Computed values

α-cristobalite germanium dioxide / GGA-PBE / theoretical E<sub>g</sub>^dir 3.249 eV; vs expt.: GeO2 (rutile, P42/mnm): band gap 4.68 eV (10 K, optical absorption)
Hf3 Sn1 (Fm-3m) / PW91 / density of states within about 0.2 eV of the Fermi energy 1.622 states/eV per atom / ⟨v<sub>F</sub>⟩ 2.079 10⁵ m/s
O3 Pb1 Pd2 (Cmmm), at 8 gigapascals / r2SCAN meta-GGA / density of states within about 0.2 eV of the Fermi energy 0.573 states/eV per atom
chromia (R-3c), at 10 gigapascals / SevenNet-0 (machine-learned potential) / atomic volume 10 Å³ per atom; vs expt.: Cr2O3 (R-3c) at ambient pressure: volume 9.64 Å³/atom (diffraction)